First-principles data

Task: estimate the DFT (LDA) result for CaF2 (Fm-3m) (+3% biaxial strain in the (110) plane).
Answer: V/N 13.3 Å³/atom
As measured, unstrained CaF2 (Fm-3m) has a volume of 13.50 Å³/atom (100 K, diffraction).

Task: estimate the r2SCAN+rVV10 result for Ag2CdSe4 (I41/a) (remark: doubtful: the cell's symmetry or starting geometry may have kept it from a lower structure).
Answer: V/N 22.6 Å³/atom

Q: What does DFT (PBEsol) give for MgCaBa (No. 107) ((110) in-plane biaxial strain of +1%)?
A: The V/N is 40.3 Å³/atom.

Q: What does DFT (PBEsol) give for AgAl2O3I (Cm)?
A: The V/N is 15.6 Å³/atom.

Q: What does optB88-vdW give for SnScSbTe4 (No. 160) (-2% strain applied along the [0001] axis)?
A: The V/N is 32.6 Å³/atom.

Q: What does optB88-vdW give for Y2CF2 (No. 164)?
A: The V/N is 14.8 Å³/atom.

Task: estimate the rev-vdW-DF2 result for NiAgMo6 (No. 200).
Answer: V/N 15.1 Å³/atom

Q: What does MACE-MPA-0 (machine-learned potential) give for moganite (SiO2) (No. 15)?
A: The V/N is 13.8 Å³/atom.
When SiO2 (C2/c) is measured, the volume is 12.67 Å³/atom (298 K, diffraction).

Q: What does r2SCAN+SOC give for ordered In0.5Ga0.5S (No. 11)?
A: The V/N is 28.2 Å³/atom.

Q: What does DFT (r2SCAN) give for InGa5B2Sb8 (R3m) (-1% uniaxial strain along [11-20])?
A: The V/N is 26.7 Å³/atom.

Q: What does DFT (PBEsol) give for In2S2Te (No. 109)?
A: The V/N is 31.1 Å³/atom.

Task: estimate the mBEEF result for pyrite-type PtSb2 (No. 205).
Answer: V/N 22.2 Å³/atom
When it is measured, the volume is 22.28 Å³/atom (diffraction).